Relaxed structures from a DFT study of C on O's site in Ga2O3 (C2/m)

They can include metastable forms and reference structures, such as a clean host or a free molecule. Learned potentials proposed many of the starting structures, and made any amorphous part.

A periodic cell (CGa32O47, charge +6), relaxed in r2SCAN with forces of up to 0.44 eV/Å left:
80
Lattice="7.5168 1.5199 -5.6385 -6.1282 7.5993 -0.0024 4.7396 7.5993 5.6432" pbc="T T T"
O 3.424 6.123 -5.366
Ga 1.602 9.244 -5.08
Ga 5.299 5.996 -4.706
Ga 5.232 3.133 -4.478
Ga 1.971 6.194 -4.278
O 1.013 7.73 -4.222
O 7.126 3.079 -4.149
Ga 8.187 4.522 -3.816
O 4.843 1.585 -3.419
O 4.886 4.658 -3.373
O 4.78 7.474 -3.213
O 2.812 6.537 -2.546
C 3.777 7.36 -2.382
Ga 6.51 7.638 -2.256
O 2.51 3.022 -2.167
O 8.547 7.616 -2.202
O 2.613 12.146 -2.084
Ga -0.725 9.206 -1.696
Ga 5.458 4.628 -1.631
Ga -0.722 6.068 -1.6
Ga 5.375 10.575 -1.592
Ga 5.404 13.649 -1.596
O 0.245 7.649 -1.372
O 0.33 10.674 -1.359
O 6.471 6.115 -1.262
O 3.735 8.101 -1.348
O 6.491 9.153 -1.286
O 6.385 12.117 -1.341
Ga 2.254 1.431 -1.17
O 0.331 4.583 -1.244
Ga 2.175 4.34 -0.875
Ga 8.4 6.067 -0.903
Ga 8.388 9.228 -0.897
Ga 2.124 10.839 -0.79
Ga 1.923 7.676 -0.717
O 4.056 4.605 -0.373
O 10.313 9.134 -0.355
O -2.043 9.157 -0.359
O 4.017 10.607 -0.291
O 4.108 13.68 -0.257
O -2.018 6.09 -0.232
O 2.119 6.084 0.237
O -4.102 7.572 0.238
O 8.188 7.646 0.355
O 1.962 9.171 0.404
O 8.162 10.706 0.395
O 1.992 3.003 0.479
O 2.035 12.215 0.506
Ga -2.244 7.689 0.896
Ga 3.997 5.887 1.106
Ga 3.932 9.305 1.158
Ga -2.268 10.556 1.166
Ga 3.929 12.235 1.191
Ga 3.852 15.228 1.151
O 5.813 6.075 1.388
O 5.804 9.158 1.407
O -0.365 10.615 1.408
O -0.356 7.455 1.534
O 5.827 12.229 1.505
O -0.354 4.62 1.598
Ga 0.87 6.009 1.58
Ga 6.8 7.62 1.595
Ga 6.82 10.688 1.687
Ga 0.643 12.137 1.725
Ga 0.576 9.088 1.783
O 3.542 7.581 1.932
O -2.594 8.988 2.248
O 3.459 4.528 2.273
O 3.594 10.702 2.337
O 3.541 13.726 2.302
O 1.218 15.154 3.347
O 1.183 12.141 3.448
O 1.27 9.109 3.462
Ga 3.875 7.568 3.734
Ga 4.096 10.612 4.098
O -1.17 13.736 4.287
O 4.988 8.968 4.389
Ga 0.821 13.673 4.498
Ga 0.798 10.635 4.573
O 2.711 10.641 5.323

A periodic cell (CGa32O47, charge +5, atomic moments summing to 0.7 μB), relaxed in r2SCAN with forces of up to 0.42 eV/Å left:
80
Lattice="7.5168 1.5199 -5.6385 -6.1282 7.5993 -0.0024 4.7396 7.5993 5.6432" pbc="T T T"
O 3.423 6.112 -5.366
Ga 1.606 9.237 -5.063
Ga 5.308 5.995 -4.709
Ga 5.237 3.125 -4.474
Ga 1.975 6.176 -4.273
O 1.024 7.718 -4.199
O 7.133 3.079 -4.139
Ga 8.192 4.531 -3.817
O 4.844 1.581 -3.41
O 4.897 4.654 -3.377
O 4.785 7.508 -3.286
O 2.884 6.491 -2.553
C 3.733 7.448 -2.498
Ga 6.517 7.632 -2.287
O 2.518 3.018 -2.161
O 8.559 7.619 -2.182
O 2.617 12.151 -2.082
Ga -0.726 9.207 -1.686
Ga 5.453 4.63 -1.629
Ga -0.719 6.06 -1.602
O 3.576 8.342 -1.612
Ga 5.368 10.566 -1.588
Ga 5.4 13.647 -1.597
O 0.235 7.645 -1.371
O 0.329 10.676 -1.359
O 6.461 6.122 -1.265
O 6.471 9.132 -1.277
O 6.38 12.113 -1.33
O 0.326 4.572 -1.243
Ga 2.259 1.433 -1.145
Ga 2.176 4.342 -0.873
Ga 8.394 6.069 -0.898
Ga 8.376 9.218 -0.886
Ga 2.131 10.828 -0.803
Ga 1.926 7.702 -0.747
O 4.068 4.568 -0.354
O -2.039 9.144 -0.347
O 10.316 9.13 -0.326
O 4.031 10.63 -0.261
O 4.108 13.683 -0.25
O -2.019 6.081 -0.245
O 2.143 6.098 0.195
O -4.099 7.563 0.256
O 8.185 7.642 0.37
O 1.969 9.176 0.41
O 8.158 10.698 0.404
O 1.992 2.988 0.472
O 2.03 12.213 0.497
Ga -2.239 7.676 0.913
Ga 4 5.892 1.1
Ga 3.922 9.302 1.175
Ga -2.261 10.557 1.164
Ga 3.928 12.223 1.184
Ga 3.855 15.224 1.161
O 5.818 6.068 1.404
O 5.799 9.152 1.424
O -0.358 10.604 1.421
O 5.827 12.218 1.522
O -0.343 4.636 1.603
Ga 0.917 6.018 1.587
O -0.357 7.438 1.557
Ga 6.798 7.616 1.611
Ga 6.821 10.677 1.697
Ga 0.647 12.126 1.725
Ga 0.584 9.074 1.789
O 3.53 7.576 1.949
O -2.59 8.997 2.25
O 3.459 4.53 2.272
O 3.584 10.702 2.349
O 3.54 13.716 2.3
O 1.217 15.157 3.362
O 1.259 9.101 3.48
O 1.182 12.135 3.452
Ga 3.868 7.556 3.752
Ga 4.098 10.598 4.104
O -1.164 13.729 4.306
O 4.992 8.959 4.402
Ga 0.827 13.669 4.503
Ga 0.792 10.631 4.579
O 2.71 10.632 5.328

A periodic cell (CGa32O47, charge +6), relaxed in r2SCAN with forces of up to 0.51 eV/Å left:
80
Lattice="7.5168 1.5199 -5.6385 -6.1282 7.5993 -0.0024 4.7396 7.5993 5.6432" pbc="T T T"
O 3.438 6.041 -5.354
Ga 5.406 6.094 -4.712
Ga 5.378 3.065 -4.6
O 7.259 3.058 -4.289
O 1.136 7.615 -4.136
Ga 2.223 6.148 -3.964
Ga 2.115 9.148 -3.975
O 4.877 7.616 -3.641
O 4.851 1.533 -3.526
O 4.922 4.605 -3.503
O 2.677 3.112 -2.208
O 8.962 7.517 -2.202
O 2.7 12.04 -2.195
O 2.938 6.364 -2.138
O 2.714 9.26 -2.147
Ga 4.864 7.109 -1.968
Ga 4.11 10.673 -2.04
Ga -0.841 9.108 -1.766
Ga 5.398 4.488 -1.734
Ga -0.742 6.121 -1.725
O 6.341 6.072 -1.5
O 0.236 10.577 -1.528
O 0.462 4.75 -1.419
O 0.234 7.654 -1.448
O 6.429 9.021 -1.194
Ga 2.249 1.573 -1.013
Ga 2.312 4.629 -1.009
Ga 8.209 6.102 -0.98
Ga 2 7.691 -1.01
Ga 8.498 9.146 -1.044
Ga 1.893 10.689 -0.769
O -1.886 3.081 -0.38
O 4.146 4.66 -0.352
O -2.047 6.061 -0.433
O -2.025 9.132 -0.356
O 10.317 9.168 -0.367
O 4.632 8.059 -0.324
O 4.058 13.655 -0.295
C 5.74 8.79 -0.183
O 4.011 10.672 -0.199
O 2.192 6.256 0.341
O -4.1 7.641 0.338
O 8.207 7.641 0.279
O 8.234 10.704 0.269
O 1.933 12.227 0.348
O 2.084 3.1 0.356
O 1.909 9.107 0.393
Ga -2.18 7.584 0.927
Ga -2.178 10.659 0.985
Ga 4.002 15.222 1.048
Ga 4.022 6.099 1.132
O 5.992 9.141 1.061
Ga 3.993 12.231 1.065
O -0.296 10.672 1.239
Ga 3.578 9.297 1.294
O -0.218 4.592 1.382
O 5.894 6.181 1.352
O -0.306 7.503 1.382
O 5.929 12.235 1.391
Ga 0.72 3.057 1.646
Ga 0.808 6.081 1.657
Ga 7.114 7.501 1.746
Ga 0.449 9.099 1.724
Ga 7.036 10.8 1.662
Ga 0.618 12.186 1.69
O 3.628 4.561 2.166
O 3.647 7.686 2.202
O -2.357 9.135 2.181
O 3.465 13.728 2.171
O 3.541 10.815 2.314
O 1.104 9.131 3.419
O 1.018 12.126 3.447
O 1.192 15.221 3.497
Ga -2.631 12.673 3.856
Ga 4.174 7.77 4.005
Ga 4.228 10.812 4.027
O 5.17 9.265 4.123
O -1.181 13.731 4.258
Ga 1.055 10.649 4.596
Ga 0.744 13.658 4.621

A periodic cell (CGa32O47, charge +5, atomic moments summing to 0.7 μB), relaxed in r2SCAN with forces of up to 0.47 eV/Å left:
80
Lattice="7.5168 1.5199 -5.6385 -6.1282 7.5993 -0.0024 4.7396 7.5993 5.6432" pbc="T T T"
O 3.435 6.042 -5.354
Ga 5.404 6.093 -4.709
Ga 5.38 3.064 -4.602
O 7.259 3.06 -4.286
O 1.135 7.622 -4.14
Ga 2.214 6.146 -3.968
Ga 2.122 9.153 -3.969
O 4.879 7.614 -3.638
O 4.852 1.534 -3.525
O 4.924 4.602 -3.507
O 2.673 3.106 -2.208
O 8.968 7.52 -2.201
O 2.709 12.047 -2.194
O 2.925 6.348 -2.146
O 2.724 9.266 -2.146
Ga 4.848 7.105 -1.963
Ga 4.126 10.684 -2.039
Ga -0.838 9.11 -1.767
Ga 5.401 4.495 -1.736
Ga -0.741 6.119 -1.723
O 6.345 6.078 -1.504
O 0.233 7.653 -1.45
O 0.239 10.581 -1.53
O 0.459 4.744 -1.419
O 6.431 9.039 -1.194
Ga 2.246 1.57 -1.012
Ga 2.313 4.63 -1.017
Ga 8.211 6.104 -0.984
Ga 2.002 7.689 -1.01
Ga 8.5 9.144 -1.047
Ga 1.901 10.69 -0.774
O -1.894 3.081 -0.38
O 4.148 4.653 -0.353
O -2.048 6.059 -0.432
O -2.024 9.13 -0.358
O 10.317 9.173 -0.363
O 4.643 8.066 -0.315
O 4.064 13.658 -0.284
C 5.744 8.803 -0.182
O 4.01 10.676 -0.191
O 2.187 6.248 0.338
O -4.1 7.641 0.338
O 8.208 7.642 0.277
O 8.235 10.705 0.268
O 1.933 12.229 0.348
O 2.082 3.096 0.352
O 1.902 9.109 0.391
Ga -2.181 7.581 0.928
Ga -2.178 10.657 0.979
Ga 4.002 15.222 1.048
Ga 4.018 6.099 1.13
O 6.002 9.148 1.065
Ga 3.987 12.231 1.068
O -0.296 10.673 1.238
Ga 3.57 9.3 1.294
O -0.221 4.59 1.378
O 5.891 6.182 1.354
O -0.306 7.501 1.378
O 5.923 12.23 1.385
Ga 0.724 3.058 1.648
Ga 0.81 6.079 1.661
Ga 7.114 7.503 1.747
Ga 0.449 9.099 1.723
Ga 7.038 10.799 1.662
Ga 0.62 12.187 1.69
O 3.631 4.555 2.162
O 3.64 7.687 2.201
O -2.349 9.132 2.174
O 3.463 13.73 2.175
O 3.53 10.818 2.32
O 1.105 9.132 3.418
O 1.019 12.129 3.447
O 1.189 15.22 3.5
Ga -2.617 12.65 3.86
Ga 4.167 7.762 4.001
Ga 4.223 10.807 4.029
O 5.164 9.26 4.131
O -1.178 13.728 4.259
Ga 1.044 10.649 4.595
Ga 0.744 13.658 4.622

A periodic cell (CGa32O47, charge +6), relaxed in r2SCAN with forces of up to 0.82 eV/Å left:
80
Lattice="7.5168 1.5199 -5.6385 -6.1282 7.5993 -0.0024 4.7396 7.5993 5.6432" pbc="T T T"
O 3.499 6.073 -5.32
Ga 5.312 6.022 -4.569
Ga 5.367 3.084 -4.455
O 7.265 3.011 -4.242
O 1.271 7.608 -4.23
Ga 2.209 6.059 -3.984
Ga 2.208 9.155 -3.931
O 4.893 7.641 -3.613
O 5.004 1.486 -3.451
O 4.943 4.587 -3.341
O 2.634 11.996 -2.262
O 2.639 3.072 -2.161
O 2.764 6.199 -2.192
O 2.728 8.989 -2.135
Ga 4.189 7.51 -2.006
Ga -0.817 6.094 -1.861
Ga -0.733 9.147 -1.657
Ga 5.445 4.541 -1.601
Ga 5.405 10.674 -1.636
O 6.007 6.572 -1.496
O 0.229 7.575 -1.364
C 6.756 7.582 -1.384
O 6.416 8.827 -1.413
O 0.35 10.646 -1.388
O 6.536 12.088 -1.32
O 0.308 4.702 -1.239
O 8.044 7.442 -1.187
Ga 2.662 13.324 -1.056
Ga 2.282 1.575 -0.966
Ga 2.296 4.573 -1.047
Ga 8.481 9.399 -0.963
Ga 2.222 10.552 -0.988
Ga 1.999 7.639 -0.774
O 4.306 13.73 -0.367
O -1.97 3.006 -0.295
O 4.148 4.628 -0.316
O -1.823 6.084 -0.301
O 10.197 8.951 -0.337
O -1.973 9.19 -0.293
O 4.141 10.632 -0.314
O 3.951 7.634 -0.194
O 1.995 6.057 0.341
O 2.128 12.149 0.32
O 2.097 3.099 0.375
O -4.021 7.657 0.371
O 2.004 9.169 0.433
O 8.242 10.636 0.416
Ga 0.203 5.986 0.716
Ga -2.172 7.697 1.049
Ga 3.943 6.057 1.07
Ga 3.96 9.17 1.091
Ga -2.152 10.697 1.109
Ga 4.06 12.109 1.101
Ga 4.203 15.223 1.102
O 5.925 6.073 1.226
O 5.915 9.148 1.25
O -0.251 10.725 1.44
O -0.29 7.577 1.472
O 5.919 12.165 1.495
Ga 0.737 3.036 1.611
O -0.344 4.521 1.605
Ga 0.635 9.147 1.696
Ga 6.9 10.609 1.728
Ga 0.817 12.222 1.684
O 3.528 13.726 2.035
Ga 6.128 7.599 2.182
O 3.564 4.605 2.274
O 3.994 7.608 2.307
O -2.502 9.142 2.256
O 3.633 10.669 2.269
O 1.273 9.152 3.422
O 1.324 12.243 3.452
O 1.241 15.238 3.502
Ga 4.117 10.689 4.047
Ga -1.84 12.16 3.955
Ga 4.118 7.623 4.168
O 5.112 9.158 4.295
O -0.947 13.722 4.263
Ga 0.934 10.727 4.567
Ga 0.923 13.725 4.689

A periodic cell (CGa64O95, charge +6), relaxed in r2SCAN with forces of up to 0.24 eV/Å left:
160
Lattice="0 -12.1589 0 10.8679 0 5.6456 -2.7772 -6.0795 11.2817" pbc="T T T"
O -0.28 -10.632 1.418
O -0.265 -7.557 1.453
O -0.236 -4.509 1.516
O -0.266 -1.528 1.498
Ga 0.709 -12.153 1.61
Ga 0.696 -9.095 1.615
Ga 0.761 -6.048 1.695
Ga 0.803 -3.01 1.677
O 3.502 -1.479 2.029
O 3.52 -7.619 2.121
O 3.68 -10.622 2.18
O 3.554 -4.526 2.231
O 1.264 -9.271 3.442
O 1.254 -12.061 3.475
O 1.381 -6.135 3.483
O 1.514 -2.776 3.512
Ga 2.639 -10.657 3.585
Ga 3.396 -2.046 3.679
Ga 3.53 -7.245 3.835
Ga 4.133 -4.59 3.996
O -0.977 -4.495 4.221
O 4.946 -6.186 4.273
O 4.891 -2.961 4.25
O 4.977 -12.21 4.468
Ga 0.544 -13.623 4.622
Ga 7.073 -12.138 4.568
Ga 7.19 -9.098 4.611
Ga 6.905 -6.092 4.62
Ga 6.897 -3.017 4.582
Ga 0.719 -7.585 4.707
Ga 0.886 -4.571 4.667
Ga 0.417 -10.579 4.859
O 3.184 -13.208 5.318
O 8.894 -12.149 5.28
O 8.959 -9.095 5.301
O 2.62 -7.673 5.317
O 8.821 -6.063 5.309
O 2.731 -4.507 5.321
O 8.833 -3.04 5.298
O 2.557 -10.651 5.419
C 4.296 -12.492 5.459
O 6.829 -10.6 5.928
O 0.463 -12.192 6.008
O 0.533 -9.085 6.032
O 6.782 -7.622 5.965
O 0.648 -6.051 6.01
O 6.723 -4.554 5.964
O 0.737 -2.906 5.974
O 6.794 -1.515 5.961
O 4.555 -12.185 6.721
Ga 8.721 -10.627 6.682
Ga 2.568 -9.116 6.715
Ga 8.693 -7.547 6.712
Ga 8.673 -4.531 6.675
Ga 8.716 -1.531 6.656
O 4.497 -9.141 6.839
Ga 2.517 -6.091 6.763
Ga 2.564 -3.123 6.847
Ga 2.143 -12.058 6.897
O -1.718 -7.551 6.994
O 4.415 -6.091 6.996
O -1.664 -4.52 6.963
O 4.462 -3.032 7.022
Ga -0.676 -15.178 7.303
Ga 5.607 -10.533 7.293
Ga 5.441 -7.595 7.278
Ga -0.722 -6.047 7.322
Ga 5.441 -4.6 7.315
Ga 5.668 -13.852 7.386
Ga -0.938 -12.162 7.405
Ga -0.794 -9.072 7.381
O 2.221 -13.66 7.814
O 8.229 -12.158 7.769
O 8.263 -9.096 7.798
O 2.178 -7.624 7.836
O 8.228 -3.024 7.826
O 2.146 -10.56 7.923
O 8.317 -6.029 7.852
O 2.123 -4.589 7.899
O 5.93 -7.602 9.043
O -0.174 -15.168 9.059
O 5.943 -13.653 9.128
O -0.181 -12.137 9.054
O 5.908 -10.656 9.059
O -0.218 -9.116 9.093
O -0.197 -6.071 9.067
O 5.919 -4.542 9.074
Ga 2.662 -13.67 9.638
Ga 8.57 -12.15 9.555
Ga 8.655 -9.052 9.581
Ga 2.675 -7.584 9.603
Ga 8.808 -6.021 9.624
Ga 8.705 -3.067 9.596
Ga 2.684 -10.608 9.688
Ga 2.684 -4.568 9.659
O 9.653 -13.646 9.817
O 3.663 -12.147 9.795
O 9.603 -10.632 9.814
O 9.778 -7.593 9.85
O 3.65 -15.185 9.858
O 3.677 -9.098 9.863
O 3.674 -6.078 9.89
Ga -0.552 -16.705 10.206
Ga -0.56 -13.659 10.233
Ga -0.599 -10.627 10.238
Ga 5.55 -9.086 10.242
Ga -0.564 -7.582 10.223
Ga 5.581 -6.074 10.222
Ga 5.536 -15.214 10.278
Ga 5.519 -12.142 10.291
O 1.33 -16.702 10.92
O 7.423 -15.204 10.931
O 1.322 -13.653 10.908
O 1.321 -10.633 10.927
O 7.403 -9.092 10.932
O 1.332 -7.583 10.875
O 7.466 -6.044 10.913
O 7.386 -12.147 10.956
O -0.729 -15.193 11.621
O 5.347 -13.673 11.641
O -0.727 -12.134 11.629
O 5.349 -10.623 11.627
O -0.717 -9.12 11.618
O 5.383 -7.57 11.623
O -0.725 -6.042 11.622
O 5.371 -4.548 11.633
Ga 1.175 -15.189 12.247
Ga 1.187 -9.118 12.215
Ga 1.202 -6.06 12.233
Ga 7.212 -13.685 12.339
Ga 1.152 -12.116 12.277
Ga 7.213 -10.611 12.342
Ga 7.242 -7.569 12.335
Ga 7.266 -4.543 12.327
O 9.133 -13.718 12.606
O 3.036 -12.141 12.628
O 9.139 -10.598 12.598
O 3.049 -9.097 12.638
O 3.033 -15.179 12.656
O 3.052 -6.066 12.672
Ga 4.03 -16.698 12.929
Ga 4.015 -13.663 12.945
Ga 4.028 -10.62 12.945
Ga 4.048 -7.58 12.93
O 6.876 -15.196 13.5
O 6.92 -12.149 13.499
O 6.889 -9.095 13.498
O 6.897 -6.049 13.488
O 4.412 -16.675 14.73
O 4.441 -13.693 14.732
O 4.402 -10.639 14.739
O 4.483 -7.577 14.722
Ga 7.485 -15.18 15.225
Ga 7.446 -6.07 15.232
Ga 7.367 -12.146 15.281
Ga 7.388 -9.107 15.265
O 8.429 -16.711 15.539
O 8.419 -13.638 15.543
O 8.376 -10.634 15.558
O 8.395 -7.598 15.589

A periodic cell (CGa64O95, charge +5, atomic moments summing to 0.6 μB), relaxed in r2SCAN with forces of up to 0.12 eV/Å left:
160
Lattice="0 -12.1589 0 10.8679 0 5.6456 -2.7772 -6.0795 11.2817" pbc="T T T"
O -0.276 -10.618 1.416
O -0.268 -7.55 1.428
O -0.263 -4.468 1.467
O -0.265 -1.49 1.5
Ga 0.734 -12.123 1.641
Ga 0.7 -9.077 1.616
Ga 0.725 -6.015 1.68
Ga 0.787 -2.984 1.663
O 3.557 -1.494 2.047
O 3.647 -10.632 2.134
O 3.531 -7.615 2.214
O 3.53 -4.52 2.241
O 1.262 -9.254 3.442
O 1.271 -12.014 3.495
O 1.203 -6.029 3.462
O 1.499 -2.754 3.498
Ga 2.731 -10.559 3.62
Ga 3.391 -2.161 3.662
Ga 4.079 -7.813 3.978
Ga 4.076 -4.749 3.999
O -1.022 -4.463 4.238
O 4.868 -3.09 4.25
O 5.039 -6.243 4.286
O 4.983 -12.153 4.462
Ga 0.552 -13.601 4.616
Ga 7.071 -12.125 4.566
Ga 7.147 -9.088 4.611
Ga 0.818 -7.548 4.617
Ga 6.942 -6.073 4.612
Ga 6.864 -3.017 4.574
Ga 0.843 -4.567 4.675
Ga 0.448 -10.577 4.831
O 3.207 -13.228 5.267
O 8.892 -12.142 5.275
O 8.937 -9.099 5.299
O 2.675 -7.627 5.274
O 8.832 -6.054 5.31
O 2.71 -4.51 5.315
O 8.825 -3.017 5.289
C 4.297 -12.502 5.423
O 2.569 -10.652 5.439
O 6.822 -10.6 5.938
O 6.779 -1.513 5.949
O 0.48 -12.188 6.016
O 0.557 -9.078 6.013
O 6.798 -7.624 5.977
O 0.65 -6.053 6.008
O 6.746 -4.543 5.975
O 0.73 -2.903 5.966
Ga 8.716 -1.516 6.644
O 4.544 -12.209 6.707
Ga 8.717 -10.614 6.683
Ga 2.541 -9.078 6.688
Ga 8.693 -7.546 6.718
Ga 2.538 -6.104 6.702
Ga 8.666 -4.516 6.675
Ga 2.565 -3.136 6.837
Ga 2.168 -12.047 6.9
O 4.482 -9.126 6.868
O -1.719 -7.55 7.008
O 4.434 -6.085 6.998
O -1.662 -4.521 6.973
O 4.462 -3.037 7.029
Ga -0.683 -15.172 7.298
Ga 5.571 -10.54 7.28
Ga 5.454 -7.591 7.284
Ga -0.705 -6.051 7.313
Ga 5.455 -4.594 7.316
Ga 5.653 -13.84 7.377
Ga -0.923 -12.152 7.398
Ga -0.768 -9.065 7.359
O 2.234 -13.662 7.806
O 8.225 -12.149 7.766
O 8.278 -9.091 7.812
O 2.174 -7.603 7.831
O 8.223 -2.998 7.819
O 2.154 -10.545 7.924
O 8.33 -6.023 7.858
O 2.136 -4.604 7.884
O 5.898 -10.655 9.048
O -0.168 -15.156 9.052
O 5.932 -13.65 9.122
O -0.184 -12.136 9.058
O -0.214 -9.113 9.086
O 5.935 -7.599 9.05
O -0.202 -6.065 9.069
O 5.925 -4.536 9.079
Ga 2.65 -13.667 9.642
Ga 8.575 -12.138 9.552
Ga 8.68 -9.04 9.595
Ga 2.679 -7.578 9.591
Ga 8.834 -6.026 9.631
Ga 2.676 -4.571 9.646
Ga 8.684 -3.045 9.591
Ga 2.668 -10.603 9.695
O 9.655 -13.633 9.82
O 3.653 -12.144 9.794
O 9.612 -10.63 9.828
O -2.435 -16.699 9.899
O 3.641 -15.184 9.87
O 3.672 -9.095 9.87
O 9.808 -7.593 9.867
O 3.679 -6.073 9.888
Ga -0.543 -16.694 10.202
Ga -0.563 -13.652 10.238
Ga -0.586 -10.624 10.243
Ga 5.548 -9.088 10.239
Ga -0.562 -7.581 10.219
Ga 5.586 -6.071 10.226
Ga 5.53 -15.211 10.278
Ga 5.513 -12.138 10.284
O 1.326 -16.691 10.911
O 7.413 -15.188 10.932
O 1.314 -13.646 10.921
O 7.382 -12.14 10.949
O 1.311 -10.636 10.942
O 7.405 -9.092 10.93
O 1.335 -7.582 10.868
O 7.473 -6.044 10.915
O -0.733 -15.176 11.618
O 5.344 -13.664 11.638
O -0.737 -12.132 11.64
O 5.349 -10.621 11.622
O -0.717 -9.11 11.618
O 5.386 -7.564 11.625
O -0.723 -6.053 11.625
O 5.374 -4.545 11.636
Ga 1.194 -9.122 12.214
Ga 1.194 -6.067 12.227
Ga 1.164 -15.153 12.268
Ga 7.212 -13.678 12.338
Ga 7.217 -10.602 12.338
Ga 7.246 -7.564 12.336
Ga 7.268 -4.542 12.327
Ga 1.119 -12.142 12.371
O 9.135 -13.705 12.602
O 3.029 -12.135 12.64
O 9.143 -10.589 12.604
O 3.057 -9.098 12.629
O 3.034 -15.167 12.672
O 3.052 -6.056 12.653
Ga 4.027 -16.69 12.929
Ga 4.031 -10.618 12.949
Ga 4.041 -7.573 12.925
Ga 4.023 -13.651 12.95
O 6.891 -15.192 13.496
O 6.917 -12.141 13.494
O 6.885 -9.089 13.496
O 6.9 -6.045 13.494
O 4.431 -16.671 14.726
O 4.506 -13.684 14.723
O 4.453 -10.622 14.732
O 4.453 -7.57 14.72
Ga 7.466 -15.177 15.234
Ga 7.458 -6.064 15.239
Ga 7.375 -12.138 15.274
Ga 7.383 -9.104 15.263
O 8.416 -13.637 15.532
O 8.383 -10.627 15.552
O 8.396 -7.598 15.588

A periodic cell (CGa64O95, charge +6), relaxed in r2SCAN with forces of up to 0.14 eV/Å left:
160
Lattice="0 -12.1589 0 10.8679 0 5.6456 -2.7772 -6.0795 11.2817" pbc="T T T"
O -0.281 -10.674 1.4
O -0.31 -7.614 1.376
O -0.276 -4.573 1.403
O -0.147 -1.529 1.388
Ga 0.789 -12.134 1.645
Ga 0.765 -3.096 1.629
Ga 0.701 -9.125 1.656
Ga 0.714 -6.114 1.665
O 3.436 -1.497 2.003
O 3.53 -10.681 2.196
O 3.566 -7.613 2.229
O 3.55 -4.532 2.206
O 1.196 -9.158 3.426
O 1.208 -6.062 3.432
O 1.274 -2.964 3.44
O 1.272 -12.288 3.462
Ga 2.63 -1.585 3.574
Ga 3.926 -10.629 3.942
Ga 3.939 -4.631 3.948
Ga 4.06 -7.628 3.981
O 4.537 -2.537 4.104
O 4.897 -12.442 4.167
C 5.24 -1.506 4.225
O 5.02 -9.2 4.283
O 5.028 -6.057 4.285
O 6.552 -1.638 4.469
Ga 7.142 -11.925 4.626
Ga 0.767 -10.622 4.611
Ga 6.935 -9.098 4.601
Ga 0.841 -7.607 4.565
Ga 6.942 -6.171 4.599
Ga 0.765 -4.586 4.605
Ga 7.288 -3.373 4.624
Ga 0.458 -13.659 4.959
O 8.848 -12.319 5.248
O 2.668 -10.685 5.266
O 8.813 -9.18 5.307
O 2.718 -7.607 5.265
O 8.815 -6.056 5.302
O 2.677 -4.521 5.26
O 8.941 -2.952 5.271
O 2.466 -13.662 5.399
O 6.779 -10.678 5.99
O 0.648 -9.14 5.968
O 6.775 -7.623 5.979
O 0.65 -6.06 5.968
O 6.793 -4.56 5.986
O 0.547 -12.103 6.084
O 0.555 -3.084 6.061
Ga 2.537 -9.125 6.639
Ga 2.538 -6.077 6.639
Ga 2.492 -12.104 6.669
Ga 8.657 -7.62 6.727
Ga 2.496 -3.091 6.655
Ga 8.911 -1.531 6.747
O 4.464 -12.155 6.816
Ga 8.699 -10.603 6.767
Ga 8.709 -4.638 6.781
O 4.477 -3.047 6.786
O -1.696 -13.683 6.966
O -1.731 -10.592 7.043
O 4.436 -9.136 7.02
O -1.699 -7.605 7.04
O 4.441 -6.067 7.007
O -1.724 -4.613 7.029
Ga 5.421 -10.671 7.306
Ga -0.667 -9.106 7.297
Ga 5.423 -7.602 7.265
Ga -0.669 -6.101 7.297
Ga 5.427 -4.533 7.297
Ga -0.805 -15.239 7.383
Ga -0.816 -12.126 7.396
O 2.112 -7.601 7.738
Ga 4.625 -13.689 7.789
O 8.28 -12.206 7.768
O 2.218 -10.615 7.848
O 2.227 -4.575 7.836
O 8.285 -3.019 7.763
O 2.562 -13.683 7.897
O 8.288 -9.129 7.885
O 8.284 -6.11 7.883
O 5.951 -7.599 9.008
O -0.176 -15.186 9.089
O 5.845 -13.682 9.109
O -0.171 -12.196 9.098
O 5.909 -10.671 9.061
O -0.153 -9.128 9.067
O -0.137 -6.084 9.06
O 5.91 -4.528 9.053
Ga 2.594 -7.592 9.441
Ga 8.665 -12.148 9.585
Ga 2.671 -10.606 9.626
Ga 2.672 -4.58 9.618
Ga 8.67 -3.068 9.583
Ga 8.809 -9.124 9.657
Ga 8.805 -6.097 9.657
Ga 2.606 -13.674 9.774
O 9.668 -13.686 9.809
O 9.768 -4.525 9.842
O 3.657 -15.196 9.87
O 3.653 -12.151 9.876
O 9.769 -10.696 9.852
O -2.415 -7.595 9.905
O 9.81 -7.609 9.914
O 3.637 -9.037 10.027
O 3.639 -6.145 9.993
Ga 5.644 -9.118 10.15
Ga 5.635 -6.08 10.15
Ga -0.555 -16.719 10.215
Ga -0.537 -10.662 10.222
Ga -0.532 -7.602 10.203
Ga 5.549 -15.211 10.302
Ga -0.611 -13.695 10.273
Ga 5.547 -12.153 10.302
O 1.344 -16.711 10.929
O 7.416 -15.211 10.936
O 7.413 -12.159 10.939
O 1.348 -10.65 10.939
O 7.458 -9.129 10.94
O 1.443 -7.608 10.921
O 7.456 -6.083 10.936
O 1.275 -13.688 10.986
O 5.426 -7.606 11.517
O -0.743 -15.211 11.641
O -0.732 -12.161 11.649
O 5.373 -10.618 11.613
O -0.72 -9.147 11.58
O -0.723 -6.057 11.567
O 5.375 -4.591 11.607
O 5.366 -13.685 11.666
Ga 3.685 -7.632 11.972
Ga 1.142 -6.038 12.247
Ga 1.13 -15.204 12.343
Ga 1.13 -12.178 12.346
Ga 7.242 -10.624 12.348
Ga 1.131 -9.158 12.266
Ga 7.257 -7.605 12.344
Ga 7.247 -4.588 12.341
Ga 7.244 -13.685 12.355
O 3.039 -15.234 12.653
O 3.036 -12.171 12.651
O 3.011 -9.096 12.808
O 3.021 -6.14 12.767
Ga 4.04 -16.764 12.878
Ga 4.024 -13.704 12.948
Ga 4.026 -10.639 12.868
O 6.904 -15.22 13.492
O 6.908 -12.152 13.499
O 6.828 -9.103 13.521
O 6.826 -6.11 13.508
O 4.496 -16.701 14.668
O 4.508 -13.712 14.715
O 4.476 -10.732 14.658
Ga 7.539 -9.126 15.206
Ga 7.474 -6.093 15.217
Ga 7.369 -15.213 15.267
Ga 7.383 -12.17 15.273
O 8.369 -13.695 15.545
O 8.394 -16.718 15.557
O 8.419 -10.673 15.561
